| formula | space group | functional | V/N [Å³ per atom] | measured |
|---|---|---|---|---|
| ZrO2 | Pca21 | vdW-DF3-opt2 | 11 | volume 11.28 Å³/atom (diffraction) |